First-principles data

formula; space group; system; method; remark; highest-frequency Γ mode without LO–TO splitting [cm⁻¹]; experiment
LaB6 (lanthanum hexaboride); Pm-3m; -; DFT (PBEsol); without LO-TO splitting; 1293; highest zone-centre phonon = 1258 cm⁻¹ (A1g, highest Raman-active mode, Raman scattering)
MoSeTe; P-6m2; biaxial ε∥ = -0.75%, (0001) plane; PBE+D3(BJ); without LO-TO splitting; 339; -
ZnSnO3 (zinc metastannate); C2/m; -; DFT (r2SCAN); without LO-TO splitting; 690; -
Cu3PS2Se2; C2; shear strain of +4.5% between the [100] and [010] directions; DFT (PBEsol); without LO-TO splitting; 435; -
HgZnTe2; R3m; -; MACE-MPA-0 (machine-learned potential); without LO-TO splitting; 157; -
BiVO4; Cmmm; on the lattice of BiNbO4; SevenNet-l3i5 (machine-learned potential); without LO-TO splitting; 469; unstrained BiVO4 (monoclinic scheelite (clinobisvanite), C2/c): highest zone-centre phonon = 826 cm⁻¹ (powder, Raman spectroscopy)
Mg2ZnO3; P-3m1; -; DFT (PBEsol); without LO-TO splitting; 597; -
GaY3N4; P3m1; -; DFT (PBEsol); without LO-TO splitting; 586; -
Ga3AlAs4; Pmm2; +1% biaxial strain in the (100) plane; GFN1-xTB (tight binding); without LO-TO splitting; 320; -
Sn5C3Ge2; Imm2; -; PET-OMat-S (machine-learned potential); without LO-TO splitting; 561; -
In3GaAs2Sb2; P-4m2; -; DFT (PBE); without LO-TO splitting; 206; -
PtCuAl2; P4/mmm; -; DFT (PBE); without LO-TO splitting; 354; -